First-principles data

Formula; System; experiment; Functional; Remark; Maximum zone-center phonon frequency (no LO-TO splitting) [cm^-1]
rhombohedral MoS2; +3% uniaxial strain along [11-20], other dimensions held; unstrained MoS2 (P63/mmc): highest zone-centre phonon = 470 cm⁻¹ (300 K, infrared reflectivity); BEEF-vdW; without LO-TO splitting; 445